Calculated properties

Crystal, Space group, System, Functional, Result, expt.
Pt3NiGe2Si2, Pm, biaxially strained by -4.5% in the (001) plane, PBEsol, lattice parameter along the a axis 5.325 angstrom; b lattice parameter 3.394 angstrom; c 6.273 angstrom; theoretical density 12.38 g/cc; mean NN distance 2.399 angstrom; shortest center-to-vertex distance in the Pt coordination polyhedron 2.387 angstrom, -
half-Heusler hafnium nickel tin, F-43m, -, PBEsol, lattice parameter along the a axis 6.040 angstrom; theoretical density 10.73 g/cc; mean NN distance 2.615 angstrom, "a = 6.091 Å (powder XRD), density = 10.5 g/cm³ (AgAsMg type, powder, X-ray density)"
HFeSe2, Pnnm, biaxially strained by +3% in the (100) plane, LDA, lattice parameter along the a axis 5.027 angstrom; b lattice parameter 5.915 angstrom; c 3.686 angstrom; theoretical density 6.508 g/cc; mean NN distance 1.872 angstrom; shortest center-to-vertex distance in the Se coordination polyhedron 1.702 angstrom, -
θ-dinickel silicide, -, -, PBE, lattice parameter along the a axis 3.917 angstrom; c 4.987 angstrom; theoretical density 7.291 g/cc; mean NN distance 2.339 angstrom, "a = 3.797, c = 4.898 Å (NiAs type), density = 7.91 g/cm³ (θ, hexagonal, high-temperature)"